Calculated properties

double perovskite tricalcium tungstate | DFT-r2SCAN | static relative permittivity: 23.9 [experiment: static permittivity = 15.3 (polycrystal, microwave dielectric measurement)]
SnNb2CCl2 in P-3m1, wavelength: 633, thickness: 10 | PBEsol, from the optical spectrum | ħω_p (Drude): 5.74 eV
cesium lead niobium oxide CsPb2Nb3O10 in P4/mmm | DFT-HSE06 | mean atomic volume: 15.1 Å³ per atom
yttrium scandium telluride YScTe2 in P-3m1 | r2SCAN+rVV10 | E_form: -1.46 eV per atom
lithium cadmium arsenide Li4CdAs2 in Pmm2 | DFT-HSE06 | calculated bandgap energy: 1.44 eV
CsTl7(TeO3)4 in P1 | DD-RSH-CAM with spin-orbit coupling | calculated DD-RSH-CAM minimum direct gap minus fundamental gap: 0.08 eV
LiGaH4 in P2/c | r2SCAN+rVV10 | mass per unit volume: 2.08 g/cc | energy relative to competing phases: 44 meV per atom | cohesion energy: 2.45 eV per atom
Ba2MgB2S6 in R-3m | DFT-HSE06 | calculated smallest valence-to-conduction band separation at the same k-point: 1.62 eV | mass per unit volume: 3.41 g/cc | energy relative to competing phases: 86 meV per atom
potassium palladium antimonide KPd2Sb2 in I4/mmm | DFT-r2SCAN | mass per unit volume: 6.84 g/cc | energy relative to competing phases: 68 meV per atom | cohesion energy: 3.29 eV per atom | Fermi-level density of states: 0.44 per eV per atom
Li3CaHg2 in P6/mmm, wavelength: 555, thickness: 10 | DFT-PBEsol | polarization contrast in reflectance at 555 nm: 10 points
zirconium cadmium carbide Zr3CdC in Pm-3m | phonons alone in PBEsol, at 300 K | electron MFP at room temperature: 4.9 nm
titanium tritelluride in P2_1/m | r2SCAN+rVV10 | flat-surface solar absorptance: 51 % | −ε1/ε2 at 1550 nm: 0.00 | power reflection coefficient at 1550 nm: 53 % | polarization contrast in reflectance at 1550 nm: 30 points
KSc2AsS2 in P-3m1 | DFT-r2SCAN | mean atomic volume: 22.3 Å³ per atom
Sm2MoSiO8 in I-4 | DFT-r2SCAN | static relative permittivity: 15.2
KMgC3Sb in P-3m1 | r2SCAN+rVV10 | E_form: -0.25 eV per atom
nickel hafnium selenide NiHfSe2 in P3m1 | DFT-r2SCAN | calculated smallest valence-to-conduction band separation at the same k-point: 1.26 eV
potassium scandium rhenium oxide K2ScReO6 in R-3m | DFT-r2SCAN | magnetic moment: 0.00 μB per atom
LiAgAs2Te4 in C2/m | DD-r2SCANH with spin-orbit coupling | energy by which the lowest direct gap exceeds the band gap with the DD-r2SCANH functional: 0.07 eV
Mg3SbN in Pm-3m | DFT-r2SCAN | ε∞: 10.34
AlS4 in I41/amd | time-dependent LDA | position of the main maximum of −Im(1/ε) in TD-DFT: 19.4 eV
Li3IrAl2 intermetallic in R3m | DFT-r2SCAN | calculated bandgap energy: 0.00 eV
lithium zirconium nitride in P-3m1 | DFT-r2SCAN | mean atomic volume: 10.1 Å³ per atom
K2MoO4 in C2/m | DFT-r2SCAN | mean atomic volume: 18.1 Å³ per atom [experiment: volume = 18.21 Å³/atom (diffraction)]
ordered Sr0.5Ca0.5As in P-62m, start: r²SCAN | G0W0@r2SCAN | minimum direct G0W0 band gap (r2SCAN starting point): 1.88 eV | ΔEg (direct minus fundamental, G0W0 from r²SCAN): 0.84 eV
sodium tin arsenide NaSnAs in Pca2_1 | DFT-r2SCAN | mass per unit volume: 4.62 g/cc | energy relative to competing phases: 84 meV per atom | cohesion energy: 2.74 eV per atom
RhCu7Be8 intermetallic in Pm-3m | DFT-r2SCAN | ρ(300 K) for 8 nm × 8 nm wire from r2SCAN: 19.5 uOhm cm
bismuth cadmium telluride Bi2CdTe4 in R-3m | r2SCAN with spin-orbit coupling | E_inv (r2SCAN, negative for inverted bands): -0.11 eV
lithium silicide Li2Si in R-3m | r2SCAN+rVV10 | mean atomic volume: 16.7 Å³ per atom
tetragonal lead titanium oxide | DFT-r2SCAN | hydrostatic piezoelectric coefficient dh: 72.2 pC/N | minimum principal piezoelectric strain coefficient for a field along the polar axis: -16.6 pC/N | maximum shear-mode piezoelectric charge coefficient: 86.3 pC/N | largest squared coupling factor of the thickness-shear mode: 29.4 %
Rb2HfF6 in P-3m1 | r2SCAN+rVV10 | magnetic moment: 0.00 μB per atom
RbBr2Cl in Pnma | DFT-HSE06 | calculated bandgap energy: 3.45 eV
SrPa2Pt3P3 in P-6m2 | DFT-r2SCAN | √⟨v_F²⟩: 1.44 10⁵ m/s